Simulation summary

Compound & Symmetry & Case & Theory & Remark & Result & expt. \\
\hline
HgZn4S5 & R3m & -0.5% uniaxial strain along [1-100] & DFT (PBEsol) & - & cell volume per atom 20 Å³/atom & - \\
MgO$_3$Zn$_2$ & #186 & - & r2SCAN meta-GGA & - & cell volume per atom 12 Å³/atom & - \\
ZrSn3C4 & P-43m & +1% uniaxial strain along [001] & DFT (PBEsol) & - & strain-induced change in total energy 0.576 meV per atom; stress along the uniaxial loading direction (positive for tension) 1.169 GPa & - \\
B$_2$CoNi & #11 & -1.6% uniaxial strain parallel to [001] & DFT (PBEsol) & - & longest Ni–neighbour distance in the first coordination sphere 2.165 Å; average transverse strain 0.487 % & - \\
Ag2S & Pn-3m & - & r2SCAN meta-GGA & without LO-TO splitting & highest Γ-point phonon frequency 367 cm⁻¹ & - \\
InAgBr2 & R3m & - & DFT (PBEsol) & - & cell volume per atom 35 Å³/atom & - \\
Ag$_9$BiInSn & #156 & - & PET-MAD-S 1.6 (machine-learned potential) & - & modulus of rigidity (Hill average) 16.48 GPa; modulus of elasticity (Hill average) 45.92 GPa; second-order elastic constant C$_{11}$ 94.91 GPa; second-order elastic constant C$_{12}$ 60.53 GPa; second-order elastic constant C$_{13}$ 57.90 GPa; second-order elastic constant C$_{33}$ 100.9 GPa & - \\
AlCu & #221 & - & PET-OMAD-S (machine-learned potential) & - & cell volume per atom 13 Å³/atom & AlCu (C2/m): volume = 14.03 Å³/atom (diffraction) \\